{"formula": "Sr3CaN2H2", "sg": "R-3m", "xc": "PBEsol", "bulk modulus B [GPa]": 50}
{"formula": "V4WRu", "case": "(110) surface slab, about 8 Å thick, with iron in place of the outermost ruthenium", "xc": "PBEsol", "N(E) within ~0.2 eV of EF [states/eV per atom]": 0.996}
{"formula": "GeSiO4", "sg": "P-421m", "case": "neutral Si vacancy, 24-atom cell", "xc": "PBEsol+D3", "remark": "doubtful: the moment doesn't fit the electron count, so bands are partly filled on this k-mesh", "calculated widest DOS gap near the Fermi level EF [eV]": 3.095, "calculated occupied-unoccupied gap [eV]": 0.000}
{"formula": "cubic BaSnO3", "sg": "Pm-3m", "case": "Na substituting for Sn, 1 in 8", "xc": "PBEsol", "a-axis length [Å]": 4.156, "⟨dNN⟩ (dopant site, 6-fold coordination) [Å]": 2.194, "ΔV_atom/V_atom [%]": 2.497}
{"formula": "trirutile-type nickel tantalate(100) surface", "case": "thickness t = 4.7 Å", "xc": "HSE12s", "calculated band gap [eV]": 4.70}
{"formula": "Ir", "sg": "I4/mmm", "case": "Sc substituting for Ir, 1 in 36", "xc": "r2SCAN", "N(E) within ~0.4 eV of EF [states/eV per atom]": 0.888}
{"formula": "PoSe3", "sg": "Im-3m", "xc": "SCAN+rVV10", "remark": "doubtful: it includes the strain energy of another functional's geometry", "ΔHf [eV per atom]": 0.15}
{"formula": "CaPdAlSi2(100) surface", "sg": "I-4m2", "case": "thickness t = 6.1 Å", "xc": "r2SCAN", "workfunction [eV]": 4.23}
{"formula": "Nb4AuAlC2(11-20) surface", "sg": "P-6m2", "case": "thickness t = 7.8 Å", "xc": "BEEF-vdW", "remark": "doubtful: it includes the strain energy of another functional's geometry", "surface energy σ [J m-2]": 2.51}
{"formula": "MgLa2PtO6(010) surface", "sg": "P2_1/c", "case": "thickness t = 11.3 Å", "xc": "PBEsol", "calculated band gap [eV]": 0.49}
{"formula": "neptunium(IV) chloride", "sg": "I4_1/amd", "xc": "PBEsol", "remark": "doubtful", "N(E) within ~0.2 eV of EF [states/eV per atom]": 1.439, "spin polarisation near the Fermi level [%]": 100}
{"formula": "B2 WMo", "sg": "Pm-3m", "case": "Mo_W^0, molybdenum-rich, 32 atoms/cell", "xc": "r²SCAN+SOC", "ΔEf [eV]": 0.02}
{"formula": "In5GaP4Sb2", "sg": "P3m1", "case": "V_In^0 (site 5 of 5), 36-atom supercell", "xc": "r²SCAN+D3(BJ)", "remark": "doubtful", "M_tot per cell [μ_B]": 0.334, "largest atomic spin magnetic moment [μ_B]": 0.113}
{"formula": "Y2TaNbO8", "sg": "P2", "xc": "PBEsol", "θD^el [K]": 479.1}
{"formula": "VPd2", "case": "(100) film, about 12 Å thick, with Pt for the outermost Pd", "xc": "HSE06", "N(E) within ~0.2 eV of EF [states/eV per atom]": 0.604}
{"formula": "TiMoAlC(11-20) surface", "sg": "P6_3mc", "case": "thickness t = 4.5 Å", "xc": "r2SCAN", "workfunction [eV]": 3.70}
{"formula": "In2Al", "sg": "Fddd", "xc": "PBEsol", "remark": "doubtful", "N(E) within ~0.4 eV of EF [states/eV per atom]": 0.403}
{"formula": "IrIn2", "sg": "Fm-3m", "xc": "PBEsol", "average volume per atom [A^3/atom]": 21.1}
{"formula": "MgScCu2", "sg": "Fm-3m", "xc": "r2SCAN", "a-axis length [Å]": 6.347, "ρ [g/cm³]": 5.100, "avg. NN distance rNN [Å]": 2.748, "minimum distance between any two atoms [Å]": 2.748}
{"formula": "SrTe2(100) surface", "sg": "I4/mcm", "case": "thickness t = 3.5 Å", "xc": "r²SCAN+SOC", "remark": "doubtful: it includes the strain energy of another functional's geometry", "surface energy σ [J m-2]": 0.49}
{"formula": "K2NaCrF6", "sg": "Fm-3m", "case": "(110) surface, 8.8 Å film", "xc": "HISS", "calculated band gap [eV]": 6.42}
{"formula": "alpha-cristobalite silicon(IV) oxide(001) surface", "case": "thickness t = 12.3 Å", "xc": "SCAN+rVV10", "EA [eV]": 4.10, "expt.": "SiO2 (amorphous): electron affinity = 0.9 eV (298 K)"}
{"formula": "CeOBiS2", "sg": "P4/nmm", "xc": "HSE06", "N(E) within ~0.2 eV of EF [states/eV per atom]": 0.315, "spin polarisation near the Fermi level [%]": 61.20, "largest atomic spin magnetic moment [μ_B]": 0.815}
{"formula": "Cs2AuCdO(010) surface", "sg": "P2_1/m", "case": "thickness t = 4.9 Å", "xc": "r2SCAN", "avg. NN distance rNN [Å]": 2.445, "slab thickness d between the centres of the outermost atoms [Å]": 3.370, "minimum distance between any two atoms [Å]": 2.046}
{"formula": "LiPdH(110) surface", "sg": "P4/mmm", "case": "thickness t = 15.6 Å", "xc": "PBEsol", "N(E) within ~0.2 eV of EF [states/eV per atom]": 0.155}
{"formula": "α-sodium vanadium trioxide", "case": "F_O (2-fold site), 1 in every 24 substituted", "xc": "HSE06", "calculated widest DOS gap near the Fermi level EF [eV]": 2.375, "calculated occupied-unoccupied gap [eV]": 2.375, "M_tot per cell [μ_B]": 1, "largest atomic spin magnetic moment [μ_B]": 0.740, "expt.": "undoped NaVO3 (C2/c): band gap = 3.1 eV (powder, 295 K, diffuse reflectance)"}
{"formula": "Hf4NbN5", "sg": "I4/m", "xc": "PBEsol+DMFT", "maximum dynamically screened moment of a d shell in the paramagnetic state [μ_B]": 0.111, "largest instantaneous d-electron local moment [μ_B]": 1.600}
{"formula": "Zr3O(10-10) surface", "sg": "R-3c", "case": "thickness t = 8.1 Å", "xc": "optPBE-vdW", "N(E) within ~0.2 eV of EF [states/eV per atom]": 0.813}
{"formula": "BaIrRhP2", "sg": "I-4m2", "case": "(100) surface, 3.9 Å film", "xc": "BLYP", "N(E) within ~0.2 eV of EF [states/eV per atom]": 1.054}
{"formula": "NbPd2Al", "sg": "P4/mmm", "xc": "HSE06", "N(E) within ~0.4 eV of EF [states/eV per atom]": 0.500}
{"formula": "In2Ga3Sb5(100) surface", "sg": "I-4m2", "case": "thickness t = 8.9 Å", "xc": "PBEsol", "EA [eV]": 4.05}
{"formula": "SrNb6Sn6", "sg": "P6/mmm", "case": "Nb_Sn^0 (site 3 of 3), 26-atom host supercell, chemical potentials taken from the elemental phases", "xc": "LDA", "remark": "doubtful: it includes the strain energy of another functional's geometry", "ΔEf [eV]": 2.44}